1. KSnH in Ama2: DFT-r2SCAN calculated smallest direct gap 0.636 eV
2. Li₂CaMgBr₄Cl₂ in P1, ε_[010] = -2%, uniaxial: M11 calculated smallest direct gap 10.75 eV
3. Mg₂Hg₂S₃Se in P3m1: DFT-HSE06 calculated smallest direct gap 1.162 eV
4. HfS₂ in P6₃mc: HSE06+D3(BJ) calculated smallest direct gap 2.710 eV
5. CsRbCaBr4 in I4mm, on the lattice of CsRbCaCl4: DFT-HSE06 calculated smallest direct gap 5.900 eV
6. NaNO₂ in Imm2: DD-PBE0 calculated smallest direct gap 7.359 eV [measured: optical gap 3.22 eV (77 K, optical absorption onset)]
7. KLi₂Sb in Amm2: CAM-B3LYP calculated smallest direct gap 3.480 eV
8. B₇P₂As₃Sb₂ in R3m, +3.6% equibiaxial strain in (112̄0), other strain components zero: CAM-B3LYP calculated smallest direct gap 4.504 eV, strain energy per atom 40.18 meV per atom, average in-plane stress (σxx + σyy)/2 (tensile > 0) 11.60 GPa
9. RbNa₂SbO₄ in I4̄2m, +1% isotropic strain within the (001) plane: DFT (LDA) calculated smallest direct gap 2.705 eV
10. β-TaNO in P2₁/c, -0.8% isotropic strain within the (010) plane: DFT-HSE06 calculated smallest direct gap 3.268 eV [measured: unstrained TaNO (P21/c): smallest direct gap 2.67 eV (powder, optical)]
11. Cd₃Hg₂Zn₃S₈ in P3m1, at 4.5 gigapascals: DFT-r2SCAN calculated smallest direct gap 1.075 eV
12. BaSnF₆ in R3̄m: DFT-r2SCAN calculated smallest direct gap 5.994 eV
13. CuCNSe in P63mc, on the lattice of CuCNS: RS-DDH calculated smallest direct gap 3.407 eV
14. Li₂CaCd₂Te₄ in C2/m: evGW0@PBEsol calculated smallest direct gap 2.415 eV
15. Cd4MgTe5 in I-4m2: DFT-HSE06 (remark: doubtful: differences from other cells or methods may come from unequal k-meshes, smearings or other settings) calculated smallest direct gap 1.812 eV
16. KSc2F7 in Cmmm: DD-r2SCANH+SOC calculated smallest direct gap 12.04 eV